First-principles data

trigonal Cd$_2$ZnSSe$_2$ in P3m1 by HLE17 -> calculated direct gap E$_g$,dir 1.711 eV
half-Heusler NbIrGe, +3% [111] uniaxial strain, lateral dimensions fixed by HSE06 hybrid DFT -> calculated direct gap E$_g$,dir 1.880 eV
tetragonal Sr$_2$SSe in P4/mmm by optB88-vdW -> calculated direct gap E$_g$,dir 2.655 eV
rhombohedral AlBAs$_2$ in R3m, at 20 GPa by HSE06 hybrid DFT -> calculated direct gap E$_g$,dir 1.746 eV
monoclinic HfSSe in P2$_1$/m by evGW@r2SCAN -> calculated direct gap E$_g$,dir 2.187 eV
rhombohedral MgCdO$_2$ in R-3m, +2% biaxial (0001) strain at constant perpendicular cell length by rev-vdW-DF2 -> calculated direct gap E$_g$,dir 1.668 eV
BeHg4Se5 in I-4, -1% biaxial strain in the (001) plane by PBE0 -> calculated direct gap E$_g$,dir 1.154 eV
Sr3GeO5 in P-43m, on the lattice of Ba3GeO5 by HSE06 hybrid DFT -> calculated direct gap E$_g$,dir 3.480 eV
rhombohedral In$_7$P$_2$As$_2$Sb$_3$ in R3m by PBE0 -> calculated direct gap E$_g$,dir 0.399 eV
trigonal HfTi$_2$S$_5$Se in P3m1 by HSE06+D3(BJ) (remark: doubtful) -> calculated direct gap E$_g$,dir 0.647 eV
trigonal LiYSeTe in P3m1 by DFT (PBEsol) -> calculated direct gap E$_g$,dir 2.399 eV
orthorhombic V$_2$MoO$_8$ in Cmm2, (001) biaxial strain, ε = -2% by HSE12 -> calculated direct gap E$_g$,dir 3.284 eV
cubic PbTiF$_6$ in Fm-3m, lattice fixed to that of CaTiF$_6$ by HSEsol -> calculated direct gap E$_g$,dir 4.325 eV
Ba4CaTe5 in I4/mmm, +1.6% biaxial strain in the (110) plane by rev-vdW-DF2 -> calculated direct gap E$_g$,dir 1.444 eV
orthorhombic RbLiBr$_2$ in Immm, at 3 GPa by TASK -> calculated direct gap E$_g$,dir 7.411 eV
monoclinic BiSbTe$_3$ in P2/m, at 1 GPa by HSE06+D3(BJ) -> calculated direct gap E$_g$,dir 0.328 eV
chalcopyrite CuGaTe$_2$, +3% [100] uniaxial strain, lateral dimensions fixed by HISS+SOC -> calculated direct gap E$_g$,dir 1.401 eV, elastic strain energy 5.922 meV atom⁻¹, uniaxial stress (+ tensile, − compressive) 2.268 GPa; vs observed: unstrained CuGaTe2 (chalcopyrite, I-42d): band gap 1.23 eV
rhombohedral Sc$_2$CF$_2$ in R-3m, (0001) biaxial strain, ε = +1.5% by DFT-LDA -> calculated direct gap E$_g$,dir 1.410 eV
monoclinic Ge$_2$S$_3$Se in Pm, (100) biaxial strain, ε = -2% by HSE06 hybrid DFT -> calculated direct gap E$_g$,dir 0.844 eV
rhombohedral TaNSe in R-3m by DFT-LDA (remark: doubtful: the gap is so narrow that the bands may be crossed or inverted) -> calculated direct gap E$_g$,dir 0.208 eV
tetragonal Ba$_2$Sr$_2$Ca$_4$Si$_3$Ge in I4mm by HSE06 hybrid DFT -> calculated direct gap E$_g$,dir 0.754 eV, m$_h$* (harmonic average over directions) 0.419 m_0
rhombohedral AlTe in R3m, at 2 GPa by HSE06+D3(BJ) -> calculated direct gap E$_g$,dir 2.481 eV
tetragonal CsKRb$_2$Li$_4$Te$_4$ in I4mm, (001) biaxial strain, ε = +0.75% by DD-PBE0 -> calculated direct gap E$_g$,dir 3.720 eV
SbN9 in R-3, at 4 GPa by GW (G₀W₀@PBEsol) -> calculated direct gap E$_g$,dir 3.831 eV
orthorhombic Mg$_3$TaN$_3$ in Cmcm by mBJ (remark: doubtful: the gap is so narrow that the bands may be crossed or inverted) -> calculated direct gap E$_g$,dir 0.046 eV
tetragonal MgCdZn$_2$S$_4$ in I-42m, [110] axis strained uniaxially by -0.75% by DD-PBE0 -> calculated direct gap E$_g$,dir 3.502 eV
rhombohedral NaSbTe$_2$ in R-3m by HSE06 hybrid DFT -> calculated direct gap E$_g$,dir 1.482 eV; vs observed: NaSbTe2 (alloy, Fm-3m): band gap 0.47 eV
orthorhombic Na$_4$Au$_2$PAs in Amm2 by r2SCAN meta-GGA -> calculated direct gap E$_g$,dir 0.579 eV
Al5P2As3 in Cm by r2SCAN meta-GGA -> calculated direct gap E$_g$,dir 2.204 eV
stannite-type Cu$_2$CdSnS$_4$ by HSE06 hybrid DFT -> calculated direct gap E$_g$,dir 1.234 eV; vs observed: band gap 1.29 eV (stannite, direct)
cubic InAl$_3$Sb$_4$ in P-43m, at 2 GPa by evGW0@r2SCAN -> calculated direct gap E$_g$,dir 1.537 eV
monoclinic Ag$_6$AsPS$_8$ in Pm, [100] axis strained uniaxially by -1.6% by DD-PBE0 -> calculated direct gap E$_g$,dir 1.786 eV